{"compound": "face-centered cubic metallic rhodium", "system": "(111)-oriented surface, 10.9 Å slab", "method": "PET-OMAD-S (machine-learned potential)", "surface energy [J/m2]": 2.17}
{"compound": "wurtzite gallium(III) phosphide", "method": "PBE", "lattice constant a [Å]": 3.881, "lattice constant c [Å]": 6.395, "density [g/cm³]": 4.008, "mean distance to the nearest neighbour [Å]": 2.381, "mean distance from P to its 4 nearest neighbours [Å]": 2.384, "experimental value": "GaP (F-43m): density = 4.13 g/cm³ (theoretical density); GaP (P63mc): a = 3.842, c = 6.335 Å (nanostructure, synchrotron X-ray diffraction)"}
{"compound": "AlFe", "space_group": "Pm-3m", "system": "(110) surface, 6.0 Å film", "method": "PBE", "density of states within about 0.2 eV of the Fermi level [states/eV per atom]": 1.264, "spin polarisation near the Fermi level [%]": -69.90, "largest spin moment on one atom [μB]": 1.832}
{"compound": "SnSi3C4", "space_group": "P3m1", "system": "neutral Si-on-C antisite (site 3 of 4), under -1.5% of biaxial strain in the (0001) plane (on the ordered crystal's own axes), 32-atom cell, from the pure elements", "method": "r2SCAN", "defect formation energy [eV]": 4.39}
{"compound": "IrCo2Ni3Al6", "space_group": "Fmmm, #69", "system": "Cu_{Ni} defect (8-fold site), 1/6 substitution", "method": "revTPSS", "density of states within about 0.4 eV of the Fermi level [states/eV per atom]": 0.450, "spin polarisation near the Fermi level [%]": -11.92}
{"compound": "La4Y2O9", "space_group": "P3m1", "system": "Ba substituting for La (site 3 of 4), 1 in 12", "method": "PBE", "substitution energy [eV]": 4.21}
{"compound": "baddeleyite-type TiO2", "space_group": "P21/c", "system": "(100) surface, 14.1 Å film", "method": "PBEsol", "ionization energy [eV]": 7.60, "experimental value": "TiO2 (anatase, I41/amd): ionisation energy = 7.3 eV (valence band maximum relative to vacuum)"}
{"compound": "Ta2W2Mo", "space_group": "Cm", "system": "(010) surface, 9.0 Å film", "method": "PBEsol", "surface energy [J/m2]": 3.17}
{"compound": "SnReS3Se", "space_group": "P3m1, #156", "system": "W_{Sn} defect, 1/4 substitution", "method": "PBE+D3(BJ)", "lattice constant a [Å]": 3.426, "lattice constant c [Å]": 11.80, "mean distance from the doped site to its 6 nearest neighbours [Å]": 2.453, "change in volume per atom [%]": -1.405}
{"compound": "MgZnO2", "space_group": "R-3m", "system": "(10-10) surface, 4.3 Å film", "method": "HSE06+D3(BJ)", "electron affinity [eV]": 2.85}
{"compound": "PdNiSeTe", "space_group": "P3m1, #156", "method": "PET-OMat-S (machine-learned potential)", "volume [Å³/atom]": 18.7}
{"compound": "NbAs (niobium monoarsenide)", "space_group": "I41md, #109", "method": "PET-OMat-S (machine-learned potential)", "volume [Å³/atom]": 17.9, "experimental value": "volume = 17.39 Å³/atom (diffraction)"}
{"compound": "greenockite (cadmium(II) sulfide)", "system": "(10-10)-oriented surface, 14.3 Å slab", "method": "PBE0@PBE", "ionization energy [eV]": 6.95, "experimental value": "CdS (P63mc): ionisation energy = 7.21 eV"}
{"compound": "SiO2 (silicon dioxide)", "system": "(001)-oriented slab, ~7 Å thick, outermost O replaced by S", "method": "r2SCAN+rVV10", "ionization energy [eV]": 7.36}
{"compound": "FeCoNi", "space_group": "I4mm, #107", "method": "EAM (force field)", "lowest optical phonon at the zone centre (negative if imaginary) [cm⁻¹]": 180.3}
{"compound": "SnGePI", "space_group": "Pmn21, #31", "system": "isolated sheet, 2 layers thick", "method": "LDA", "electron affinity [eV]": 4.50}
{"compound": "IrGa3", "space_group": "P42/mnm", "system": "(100) surface, 16.2 Å film", "method": "PBEsol", "density of states within about 0.2 eV of the Fermi level [states/eV per atom]": 0.328}
{"compound": "L10 NiFe", "method": "r2SCAN", "net moment [μB/atom]": 1.72, "experimental value": "Fe0.5Ni0.5 (alloy, Fm-3m): saturation moment per atom = 1.69 μB (experimental value quoted from Swartzendruber et al.)"}
{"compound": "MgZr", "space_group": "R-3m, #166", "system": "(11-20)-oriented surface, 9.1 Å slab", "method": "PET-OMat-S (machine-learned potential)", "surface energy [J/m2]": 1.24}
{"compound": "InAlO3", "space_group": "C2/m", "system": "(100) surface, 6.3 Å film", "method": "PBEsol", "surface energy [J/m2]": 0.46}
{"compound": "Ga2SeS", "space_group": "R3m", "system": "sheet, 1 layer", "method": "r2SCAN+D3(BJ)", "remark": "doubtful", "electron affinity [eV]": 3.75}
{"compound": "SiGe", "space_group": "Pm", "method": "PBE", "lattice constant a [Å]": 6.859, "lattice constant b [Å]": 3.959, "lattice constant c [Å]": 13.00, "density [g/cm³]": 3.791, "mean distance to the nearest neighbour [Å]": 2.408, "β of the conventional cell [°]": 90.00}
{"compound": "ordered Ta0.4Nb0.6N", "space_group": "P-6m2, #187", "system": "V_{Nb}^0 defect (site 2 of 2), 40-site supercell, all Δμ = 0 relative to the elemental phases", "method": "SevenNet-0 (machine-learned potential)", "defect formation energy [eV]": 1.69}
{"compound": "La2FeO2S2", "space_group": "C2/m, #12", "system": "(010)-oriented surface, 7.8 Å slab", "method": "PBEsol", "net moment [μB/atom]": 0.57}
{"compound": "Mg5Zn", "space_group": "P2/m, #10", "method": "PBEsol", "density of states within about 0.4 eV of the Fermi level [states/eV per atom]": 0.371}
{"compound": "NaHg2", "space_group": "P6/mmm, #191", "system": "(10-10)-oriented surface, 13.4 Å slab", "method": "PBEsol", "density of states within about 0.2 eV of the Fermi level [states/eV per atom]": 0.386}
{"compound": "rock-salt nickel monoxide", "system": "(001)-oriented surface, 8.4 Å slab", "method": "PBE", "remark": "not the ground state", "net moment [μB/atom]": 0.88}
{"compound": "TaWS3Se", "space_group": "P3m1, #156", "system": "As_{Se} defect, 1/4 substitution", "method": "SevenNet-0 (machine-learned potential)", "remark": "doubtful: it includes the strain energy of another functional's geometry", "substitution energy [eV]": 0.81}
{"compound": "PtPdSi", "space_group": "C2/m", "system": "(100) surface, 9.8 Å film", "method": "PBEsol", "surface energy [J/m2]": 1.38}
{"compound": "CaMg2Sb2", "space_group": "P-3m1, #164", "system": "(0001)-oriented surface, 22.4 Å slab", "method": "PBEsol", "electron affinity [eV]": 2.88}
{"compound": "MgCu2-type EuAl2", "method": "PBEsol", "lattice constant a [Å]": 7.949, "experimental value": "a = 8.121 Å (Cu2Mg type)"}
{"compound": "VSi2", "space_group": "P3112", "system": "neutral Si vacancy, 27-atom cell, Si-rich", "method": "PBE", "defect formation energy [eV]": 2.26}